Calculated properties

sodium metaphosphate in P31
functional: HSE06
computed minimum direct energy gap: 7.03 eV
crystallographic density Dx: 2.30 g/cm3
energy above the convex hull of competing phases: 47 meV per atom
observed: NaPO3 (amorphous): density = 2.5 g/cm³ (melt-derived metaphosphate glass)

Li2CoS2 in I-4m2
functional: r²SCAN+rVV10
computed minimum direct energy gap: 0.50 eV

Cs2OsO4Cl2 in R3m
functional: HSE06
computed minimum direct energy gap: 2.51 eV

ScCrS3 in R-3
functional: r2SCAN
computed minimum direct energy gap: 0.86 eV

Ba2HgAs2 in Ibam
functional: HSE06
computed minimum direct energy gap: 1.06 eV

NaBiO2 in C2/c
functional: r²SCANh
computed minimum direct energy gap: 2.14 eV
computed E_gap with SO coupling: 2.15 eV
crystallographic density Dx: 7.08 g/cm3
energy above the convex hull of competing phases: -14 meV per atom

LiFeF4 in P2/c
functional: r²SCAN+U
computed minimum direct energy gap: 4.03 eV

KCoO2 in I-42d
functional: HSE06
computed minimum direct energy gap: 2.81 eV
crystallographic density Dx: 3.59 g/cm3
observed: KCoO2 (tetragonal, P4/nmm): density = 3.65 g/cm³ (powder, directly measured, not X-ray density)

TlPt2Se3 in P-3m1
functional: HSE06
computed minimum direct energy gap: 0.73 eV

LiCoPdF6 in R3
functional: PBE
computed minimum direct energy gap: 0.09 eV

ZnIn2Br4 in P21
functional: HSE06
computed minimum direct energy gap: 3.42 eV

Ca2CdS3 in Immm
functional: HSE06
computed minimum direct energy gap: 3.45 eV

Cs2NaSbBr6 in Fm-3m
functional: HSE06
computed minimum direct energy gap: 3.41 eV

copper selenate in P21/m
functional: HSE06
computed minimum direct energy gap: 3.80 eV

KSrHgSb in F-43m
functional: HSE06
computed minimum direct energy gap: 1.37 eV

KBiF4 in P4/mmm
functional: HSE06
computed minimum direct energy gap: 6.60 eV

RbCdAuSe2 in Cmme
functional: HSE06
computed minimum direct energy gap: 2.88 eV

InGaF4 in P4/mbm
functional: HSE06
computed minimum direct energy gap: 4.03 eV

CsFeF4 in P4/mmm
functional: r²SCANh
computed minimum direct energy gap: 4.11 eV
crystallographic density Dx: 4.37 g/cm3

hexagonal lithium phosphide
functional: HSE06
computed minimum direct energy gap: 2.82 eV

lutetium oxychloride in R-3m
functional: HSE06
computed minimum direct energy gap: 6.37 eV

demicheleite-(I) (BiSI) in Pnma
functional: HSE06
computed minimum direct energy gap: 2.50 eV
observed: smallest direct gap = 1.63 eV (room-temperature photoluminescence peak)

Tl4BaTe3 in P4/ncc
functional: HSE06
computed minimum direct energy gap: 1.08 eV

BaO in P4/nmm
functional: r²SCANh
computed minimum direct energy gap: 4.95 eV
crystallographic density Dx: 6.25 g/cm3
observed: BaO (NaCl type, Fm-3m): smallest direct gap = 3.98 eV (single crystal, 2 K, direct gap at X point); BaO (rock salt, Fm-3m): density = 5.992 g/cm³ (298 K, X-ray density)

ordered Mg0.25Zn0.75Se in P-43m
functional: HSE06
computed minimum direct energy gap: 2.69 eV

CsNa2Au3S3 in Pmma
functional: HSE06
computed minimum direct energy gap: 2.82 eV

LiBaAgS2 in P4/nmm
functional: HSE06
computed minimum direct energy gap: 2.64 eV
crystallographic density Dx: 4.88 g/cm3
energy above the convex hull of competing phases: 53 meV per atom

Hg3Te2S in C2
functional: HSE06
computed minimum direct energy gap: 1.29 eV

cesium strontium iodide in Cmcm
functional: HSE06
computed minimum direct energy gap: 4.90 eV

cryolite-type sodium aluminum hexahydride
functional: HSE06
computed minimum direct energy gap: 4.00 eV

NaLuTe2 in P-3m1
functional: HSE06
computed minimum direct energy gap: 2.85 eV

KSc2InSe4 in C2/m
functional: HSE06
computed minimum direct energy gap: 1.59 eV